First-principles data

At the DFT-PBEsol level, Ba₂ZrPbO₆ (I4/m) ((001) in-plane biaxial strain of -0.8%) (remark: doubtful) shows a hole effective mass m_h* harmonically averaged over directions of 2.941 m0. At the PBE+D3(BJ) level, ScSb₃Se₄Te₂ (R3m) (+1% uniaxial deformation along [0001]) shows an a of 4.038 angstrom, a c-axis lattice parameter of 57.91 angstrom, a volumetric mass density of 5.977 g/cm^3, an average nearest-neighbor distance of 2.850 angstrom, a smallest first-neighbour distance of scandium of 2.669 angstrom and a largest Sc–ligand distance in the first coordination shell of 2.840 angstrom. At the DFT-PBE level, WMo₃Se₂Te₆ (Imm2) (under +2.25% shear between [001] and [100]) shows a conduction-band effective mass of 0.80 m0. According to DFT-PBE, SnGe4Te5 (I4/mmm) (at 6 GPa) has an atomic volume of 26 Å³ per atom. At the DFT-r2SCAN level, W₄N₃ (I4/mmm) shows an electronic DOS in a window of about ±0.2 eV centered on the Fermi energy of 0.665 states/eV per atom. According to mBJ, GeWO₅ (Pm) (remark: doubtful) has a hole effective mass m_h* harmonically averaged over directions of 4.118 m0. According to rigid-ion Morse (force field), Ba₂ZrTiO₆ (P4/mmm) (+1% uniaxial deformation along [001]) has an E_strain of 1.040 meV per atom and a uniaxial stress (tension positive) of 2.370 GPa. According to DFT-PBE, Ta2SiS (Amm2) has an electronic DOS in a window of about ±0.4 eV centered on the Fermi energy of 0.599 states/eV per atom. According to DFT-HSE06, a sheet of WMoSe4 (+3.6% uniaxial strain in its plane, at right angles to a shortest lattice vector, other dimensions held) has an electron affinity χ of 3.8 eV. According to GW (G0W0 from LDA), 3C-SiC (F-43m) (+2% biaxial strain in the (001) plane) has a calculated minimum direct band gap of 5.587 eV. Experimentally, unstrained SiC (3C, F-43m) has a smallest direct gap of 6.0 eV (298 K). According to r2SCAN+rVV10, brucite H₂MgO₂ (P3̄m1) has a shear modulus (VRH average) of 45.75 GPa, a Young's modulus (Voigt–Reuss–Hill average) of 109.8 GPa, a stiffness matrix element C11 of 177.1 GPa, a stiffness matrix element C12 of 50.39 GPa and a stiffness matrix element C13 of 16.70 GPa. In experiments on it, the shear modulus is 35.8 GPa (Brillouin elastic constants), the C11 is 156.7 GPa (brucite, trigonal, single crystal, 300 K, Brillouin scattering), the C12 is 44.4 GPa (brucite (CdI2-type, trigonal), single crystal, 300 K, Brillouin spectroscopy) and the C13 is 12 GPa (brucite, trigonal, single crystal, 300 K, Brillouin scattering). According to PW91, FeCoPtNi (Pmmm) has a net magnetization of 1.4 μ_B/atom. As measured, Fe0.25Co0.25Ni0.25Pt0.25 (alloy, Fm-3m) has a saturation moment per atom of 1.464 μB (magnetization isotherm at 50 K). According to DFT-PBEsol, LuNi₂B₂C (I4/mmm) ((001) in-plane biaxial strain of +3%) has an electronic DOS in a window of about ±0.2 eV centered on the Fermi energy of 0.437 states/eV per atom, an E_strain of 15.92 meV per atom and a mean biaxial stress (tension positive) of 7.757 GPa. According to DFT-r2SCAN, an atomically thin sheet of HfTiSe₄ has an electron affinity χ of 5.4 eV. According to DFT-PBE, an atomically thin sheet of WV₂MoO₁₀ (biaxial strain ε_∥ = -0.5%) has an average nearest-neighbor distance of 1.719 angstrom, a geometric thickness (center to center of the outermost atoms) of 6.391 angstrom, a smallest first-neighbour distance of tungsten of 1.783 angstrom and a largest W–ligand distance in the first coordination shell of 1.783 angstrom. At the DFT-PBE level, GeSi₁₃ (R3m) ((0001) in-plane biaxial strain of +1%) shows an a of 3.920 angstrom, a c-axis lattice parameter of 66.22 angstrom, a volumetric mass density of 2.475 g/cm^3, an average nearest-neighbor distance of 2.373 angstrom, a smallest first-neighbour distance of silicon of 2.363 angstrom and a largest Si–ligand distance in the first coordination shell of 2.425 angstrom. According to DFT-PBEsol, Na₂CsScF₆ (I4/m) (remark: doubtful) has a hole effective mass m_h* harmonically averaged over directions of 2.720 m0. According to DFT-PBEsol, In2Ga2PAs3 (Pm) has a lowest ω_opt(Γ) (< 0 if imaginary) of 45.83 1/cm. At the DFT-PBEsol level, In₃AlP₃As (Aem2) (+1% uniaxial deformation along [010]) shows a hole effective mass m_h* harmonically averaged over directions of 0.159 m0, an E_strain of 0.616 meV per atom and a uniaxial stress (tension positive) of 0.903 GPa. At the PET-OMAD-S (machine-learned potential) level, CdZnO₂ (P3m1) ((0001) in-plane biaxial strain of -1.2%) shows an atomic volume of 14 Å³ per atom. At the DFT-PBE level, InGaAlN3 (P21) shows a calculated bandgap energy of 1.6 eV. At the PET-MAD-S 1.6+D3(BJ) (machine-learned potential) level, Na₅Cl₄Br (R3̄m) ((0001) in-plane biaxial strain of +1.2%) shows an atomic volume of 22 Å³ per atom. At the DFT-PBEsol level, RbCaI₃ (Pnma) shows an atomic volume of 40 Å³ per atom. At the PET-OMat-S (machine-learned potential) level, CrFeBAs (Pmn2₁) shows a shear modulus (VRH average) of 48.04 GPa and a Young's modulus (Voigt–Reuss–Hill average) of 130.6 GPa.